{"compound": "trigonal BaPb₂Te₃", "space_group": "P3̄m1", "method": "revTPSS", "formation energy from the elements [eV per atom]": -0.9}
{"compound": "monoclinic HfPtSSe₃", "space_group": "Pm", "method": "rVV10", "formation energy from the elements [eV per atom]": -0.8}
{"compound": "Ti2FeIr2PdAl2", "space_group": "P-4m2", "system": "-1% biaxial strain in the (001) plane", "method": "HSE12s", "remark": "doubtful", "strain-induced change in total energy [meV/atom]": 1.783, "mean biaxial stress (tension positive) [GPa]": -1.977}
{"compound": "rhombohedral CsRb₂InI₆", "space_group": "R3", "method": "GGA-PBEsol", "formation energy from the elements [eV per atom]": -1.3}
{"compound": "rhombohedral Y₂B", "space_group": "R3̄m", "method": "SOGGA", "density of states N(E) averaged over approximately E_F ± 0.2 eV [states/eV per atom]": 1.634, "mean Fermi velocity ⟨v_F⟩ [10⁵ m/s]": 1.942}
{"compound": "tetragonal Ti₂FeCoAl₈", "space_group": "I4/mmm", "method": "r²SCAN", "atomic volume [A^3/atom]": 14}
{"compound": "hexagonal K₂Be₂PAs", "space_group": "P6̄m2", "method": "GGA-PBEsol", "atomic volume [A^3/atom]": 21}
{"compound": "orthorhombic Zr₂MnVPt₄", "space_group": "Cmmm", "method": "r²SCAN", "density of states N(E) averaged over approximately E_F ± 0.2 eV [states/eV per atom]": 0.586, "spin polarization P close to the Fermi level [%]": 7.18, "maximum local spin moment [μ_B]": 4.120}
{"compound": "tetragonal Sc₃RuLiAg", "space_group": "I4/mmm", "method": "HSE", "formation energy from the elements [eV per atom]": -0.4}
{"compound": "orthorhombic ZrSi₂C₃", "space_group": "Imm2", "method": "r2SCAN-L", "conduction-band effective mass [m₀]": 0.35}
{"compound": "Ag2CdGeSe2Te2", "space_group": "Fmm2", "method": "HSE", "calculated direct band gap [eV]": 0.444}
{"compound": "Pd5AgS", "space_group": "P4/mmm", "method": "optB88-vdW", "calculated band-gap energy [eV]": 0.0}
{"compound": "monoclinic Ta₂WCN₂", "space_group": "Cm", "method": "SG4", "atomic volume [A^3/atom]": 11}
{"compound": "monoclinic Cs₂KRbPt₂C₄", "space_group": "Cm", "method": "LDA", "remark": "doubtful: it includes the strain energy of another functional's geometry", "formation energy from the elements [eV per atom]": 0.0}
{"compound": "RbAcSeTe", "space_group": "R3m", "method": "GGA-PBEsol", "calculated direct band gap [eV]": 2.222}
{"compound": "orthorhombic Al₂In₂AsBi₃", "space_group": "Pmm2", "method": "PBEsol+D3(BJ)", "remark": "doubtful: it includes the strain energy of another functional's geometry", "energy of mixing ΔE_mix (reference states: Al₄AsBi₃ and In₄AsBi₃, both in space group Pmm2) [meV/atom]": 3.705}
{"compound": "tetragonal beryllium telluride (BeTe)", "space_group": "P4₂/mnm", "system": "+2% uniaxial strain along [110]", "method": "GFN1-xTB (tight binding)", "strain-induced change in total energy [meV/atom]": 3.150, "applied uniaxial stress (σ > 0 for tension) [GPa]": 2.234}
{"compound": "trigonal Ga₃AlP₂As₂", "space_group": "P3m1", "system": "+0.8% uniaxial strain along [1-100]", "method": "mTASK", "calculated direct band gap [eV]": 1.960}
{"compound": "Sr2Fe2OSe2F2", "space_group": "I4/mmm", "system": "at 4 GPa", "method": "PBEsol+DMFT", "max. long-lived d moment (PM state) [μ_B]": 3.791, "largest equal-time local magnetic moment of any d shell [μ_B]": 3.821}
{"compound": "trigonal RbNaCdF₆", "space_group": "P312", "system": "+3% shear strain between [11-20] and [0001]", "method": "HSEsol", "remark": "doubtful: the cells may differ in a second way, such as a distortion that only some of them made, so their differences needn't come from the stated change", "strain-induced change in total energy [meV/atom]": -17.76, "shear stress [GPa]": 0.156}
{"compound": "hexagonal GdIr₃Pt₂", "space_group": "P6/mmm", "method": "HSE", "density of states N(E) averaged over approximately E_F ± 0.2 eV [states/eV per atom]": 0.528, "spin polarization P close to the Fermi level [%]": 4.09, "shear modulus (VRH average) [GPa]": 108.9, "VRH Young's modulus [GPa]": 283.9, "elastic stiffness c11 [GPa]": 362.9, "elastic stiffness c12 [GPa]": 188.7}
{"compound": "monoclinic calcium dioxide (CaO₂)", "space_group": "C2/c", "method": "r²SCAN", "atomic volume [A^3/atom]": 13}
{"compound": "trigonal NaSnP", "space_group": "P3m1", "method": "HSE", "calculated band-gap energy [eV]": 1.1, "observed": "NaSnP (P63mc): band gap = 0.95 eV (powder, diffuse reflectance)"}
{"compound": "monoclinic Sr₂Ga₂Al₂TeS₇", "space_group": "Cm", "system": "+2.4% uniaxial strain along [100], other dimensions held", "method": "r²SCAN", "lowest zone-center optical phonon frequency (negative if imaginary) [cm⁻¹]": 46.04, "average electronic part of the relative permittivity": 4.650, "isotropically averaged refractive index n(λ → ∞)": 2.156}
{"compound": "orthorhombic La₂CdPbO₄Br₂", "space_group": "Amm2", "method": "SG4", "remark": "doubtful: it includes the strain energy of another functional's geometry", "energy of mixing ΔE_mix (reference states: LaPbO₂Br and LaCdO₂Br, both in space group I4mm) [meV/atom]": -3.177}
{"compound": "cubic MgRh₂Si", "space_group": "Fm3̄m", "method": "GGA-PBEsol", "atomic volume [A^3/atom]": 13}
{"compound": "KRbH2F4", "space_group": "I422", "method": "r2SCAN+D3(BJ)-ATM", "atomic volume [A^3/atom]": 14}
{"compound": "tetragonal Mg₂AgAlTe₄", "space_group": "I4̄2m", "method": "PBEsol+D3(BJ)", "calculated direct band gap [eV]": 1.807}
{"compound": "tetragonal FeCo₄Al₃", "space_group": "P4/mmm", "method": "MACE-MPA-0 (machine-learned potential)", "remark": "without LO-TO splitting", "ω_max(Γ) [cm⁻¹]": 367}
{"compound": "monoclinic Na₂LiAg₂AuC₆", "space_group": "C2", "method": "r²SCAN", "formation energy from the elements [eV per atom]": 0.3}
{"compound": "orthorhombic ZnCdAt₄", "space_group": "P222₁", "system": "2 + 2 superlattice", "method": "GGA-PBEsol", "formation energy from the elements [eV per atom]": -0.6}
{"compound": "hexagonal SnZnO₂", "space_group": "P6₃mc", "method": "r2SCAN+rVV10", "density [g/cc]": 5.929, "average nearest-neighbor distance [angstrom]": 2.047, "unit-cell edge length a [angstrom]": 3.306, "c-axis lattice parameter [angstrom]": 12.78, "first-shell ⟨d⟩ at the O site [angstrom]": 2.068}